First-principles data

compound & space group & theory & remark & net moment [μB/atom] & observed \\
\hline
trigonal Th$_{2}$HfO$_{6}$ (thorium hafnium oxide) & P-3m1 & r2SCAN & - & 0.00 & - \\
tetragonal TiIr$_{2}$O$_{6}$ (titanium iridium oxide) & P4$_{2}$/mnm & r2SCAN & - & 0.00 & - \\
Gd2RuO5 & C2/c & r2SCAN & - & 0.00 & - \\
monoclinic Mn$_{2}$GeO$_{5}$ & C2/c & r²SCAN+U & - & 0.00 & - \\
rhombohedral Fe$_{2}$AlVO$_{6}$ (iron aluminum vanadium oxide) & R3 & r²SCAN+U & - & 0.20 & - \\
monoclinic La$_{15}$Ni$_{8}$O$_{32}$ (lanthanum nickel oxide) & Cm & r2SCAN & the magnetic order is undecided & 0.16 & - \\
tetragonal strontium zirconate & I4/mcm & r2SCAN & - & 0.00 & - \\
monoclinic intermetallic CaMg$_{3}$Cd$_{2}$Bi$_{4}$ & P2/m & r²SCAN+rVV10 & - & 0.00 & - \\
monoclinic RuSiO$_{6}$ & C2 & r²SCAN+rVV10 & - & 0.00 & - \\
orthorhombic CsFeO$_{2}$ (cesium iron oxide) & Cmce & r²SCAN+U & - & 0.00 & - \\
triclinic SbB$_{2}$O$_{3}$F$_{3}$ & P-1 & r²SCAN+rVV10 & - & 0.00 & - \\
triclinic GaMoTe$_{2}$ (gallium molybdenum telluride) & P-1 & r²SCAN+rVV10 & - & 0.00 & - \\
GaSi5 & P-6m2 & r2SCAN & - & 0.00 & - \\
bowieite (rhodium(III) sulfide) & - & r2SCAN & - & 0.00 & - \\
Fe3MoO6 & P-1 & r²SCAN+U & - & 0.20 & - \\
tetragonal intermetallic Mn$_{2}$FePt & P4/mmm & r2SCAN & the magnetic order is undecided & 0.50 & - \\
orthorhombic W$_{4}$MnSi$_{2}$ (tungsten manganese silicide) & Ima2 & r2SCAN & - & 0.03 & - \\
Hg2ZnO3 & P21 & r²SCAN+rVV10 & - & 0.00 & - \\
monoclinic Ta$_{4}$Si (tantalum silicide) & C2 & r2SCAN & - & 0.00 & - \\
Na3Os2Sb5 & P21/c & r2SCAN & - & 0.00 & - \\
YAuF6 & No. 12 & r²SCAN+rVV10 & - & 0.00 & - \\
Pb5O4 & C2/m & r²SCAN+rVV10 & - & 0.00 & - \\
monoclinic intermetallic Ba$_{3}$Mg$_{4}$Hg$_{2}$Bi$_{6}$ & C2/m & r2SCAN & - & 0.00 & - \\
Ba2PdMoTe4 & P21/m & r2SCAN & - & 0.00 & - \\
tetragonal Y$_{3}$HfPt$_{4}$PbBi$_{3}$ & P-42m & r2SCAN & - & 0.00 & - \\
cubic GdNi$_{2}$O$_{4}$ (gadolinium nickel oxide) & Fd-3m & r2SCAN & - & 1.43 & - \\
cubic MnSc$_{2}$Se$_{4}$ (manganese scandium selenide) & Fd-3m & r²SCAN+rVV10 & - & 0.00 & saturation moment per atom 0.6786 μB (single crystal, in a saturating field, 0.5 K, pulsed-field magnetization to 23 T) \\
monoclinic BiPd$_{2}$ZrS$_{6}$ (bismuth palladium zirconium sulfide) & Pm & r²SCAN+rVV10 & - & 0.00 & - \\
CsKAg4Te2Se & P4/nmm & r²SCAN+rVV10 & - & 0.00 & - \\
orthorhombic MnScTiO$_{5}$ (manganese scandium titanium oxide) & Pbca & r²SCAN+U & - & 0.50 & - \\
monoclinic Mg$_{3}$B$_{2}$N$_{4}$ & P2/c & r2SCAN & - & 0.00 & - \\
orthorhombic vanadium pentoxide & Pnma & r²SCANh & - & 0.00 & - \\